compound & symmetry & system & method & remark & result & lab value \\
\hline
Pt4SrGe12 & No. 204 & - & LDA (VWN) & - & D(E) averaged from about 0.4 eV below to about 0.4 eV above E_F 0.481 states/eV per atom & - \\
WS2O & No. 67 & - & DFT-PBEsol & - & bulk modulus B 38 GPa & - \\
MgCaN12 & No. 22 & - & WC & doubtful & electron band mass 0.78 m0 & - \\
WTaSi & No. 62 & - & r2SCAN+SOC & - & D(E) averaged from about 0.4 eV below to about 0.4 eV above E_F 0.559 states/eV per atom & - \\
Cd3Se2Te (010) & No. 44 & film 13.2 angstroms in thickness & EV93 & - & ionization energy 5.08 eV & - \\
AuRh3Mn4Sb4 & No. 215 & - & DFT (LDA) & doubtful: it includes the strain energy of another functional's geometry & heat of formation -0.01 eV per atom & - \\
Mo3Cs2As3 & No. 187 & substitutional lead on the arsenic site (site 2 of 2), sublattice concentration 1/12 & DFT-PBEsol & - & D(E) averaged from about 0.4 eV below to about 0.4 eV above E_F 0.554 states/eV per atom & - \\
NiPdGe & No. 129 & substitutional arsenic on the palladium site, sublattice concentration 1/8 & hybrid DFT (HSE06) & - & D(E) averaged from about 0.4 eV below to about 0.4 eV above E_F 0.229 states/eV per atom & - \\
Al2Ba2P2N & No. 139 & - & DFT (r2SCAN) & - & lattice constant a 4.044 angstrom; c 21.42 angstrom; mass per unit volume 3.836 g/cm³; mean distance to the closest neighbouring atom 2.444 angstrom; average bond length from N to its 4 closest atoms 2.022 angstrom & - \\
Fe3Al & Fm-3m & Mo substituting for Al, 1 in 8 & DFT (LDA) & doubtful: it includes the strain energy of another functional's geometry & energy of substitution 0.78 eV & - \\
scheelite-type CaMoO4 & I41/a & (001) surface, 8.5 Å film & r2SCAN+rVV10 & - & computed lowest direct bandgap 3.754 eV & bulk CaMoO4 (tetragonal scheelite, I41/a): band gap = 4.5 eV (single crystal, optical absorption) \\
ScBiSe & P4/nmm & (110) surface, 8.1 Å film & DFT (r2SCAN) & - & D(E) averaged from about 0.2 eV below to about 0.2 eV above E_F 0.639 states/eV per atom & - \\
PdYAs & No. 129 & neutral helium interstitial, vs. pure elements, 24 atoms/cell & hybrid DFT (HSE06) & doubtful: it includes the strain energy of another functional's geometry & defect formation enthalpy ΔH_f 1.72 eV & - \\
Ga2Rh4Mg5 (001) & No. 2 & film 14.9 angstroms in thickness & optB86b-vdW & doubtful: it includes the strain energy of another functional's geometry & E_surf 1.80 J/m2 & - \\
Ba3ZrTa2O9 & P4/mmm & neutral Ba vacancy (site 1 of 2), 30-atom cell & DFT-PBEsol & - & D(E) averaged from about 0.4 eV below to about 0.4 eV above E_F 0.168 states/eV per atom & - \\
Cd4Se3Te & Pm & neutral H interstitial, 32-atom cell & DFT (r2SCAN) & - & max. displacement of host atoms 0.648 angstrom & - \\